- Ca4In2Mn2O11 (P4/mmm): PBE (remark: not the ground state) net moment 0.32 μB per atom
- chromium molybdenum oxide (Cr2MoO9) (P-3m1, no. 164): PBE net moment 0.04 μB per atom
- Mn-Co-Bi compound MnCoBi (Pnma, no. 62): r2SCAN+rVV10 net moment 1.68 μB per atom
- platinum manganese (P4/mmm, no. 123), (001)-plane biaxial strain: +3%, cell clamped out of plane: PBE net moment 0.00 μB per atom
- Cd-Be-Ti-Pb compound CdBeTiPb2 (P4/nmm, no. 129): LDA (VWN) (remark: doubtful) net moment 0.00 μB per atom
- lanthanum manganese iron germanide (LaMnFeGe2) (I-4m2, no. 119): PBE net moment 0.50 μB per atom
- CoPd (P4/mmm): LDA net moment 1.11 μB per atom [lab value: CoPd (alloy, Fm-3m): saturation moment per atom = 1.165 μB (magnetic induction)]
- ruthenium oxide (Ru3O4) (Fd-3m, no. 227): LDA net moment 0.09 μB per atom
- iron palladium nitride (Fe3PdN) (Pm-3m, no. 221): PBEsol net moment 1.59 μB per atom
- Sn2FeNbO6 (P4/mmm): WC net moment 0.37 μB per atom
- chromium iron boride (CrFeB) (Fmmm, no. 69), keeping the MoFeB lattice: PBE net moment 0.00 μB per atom
- Gd6Co6AsP16 (I-43m, no. 217): PBE+U net moment 1.46 μB per atom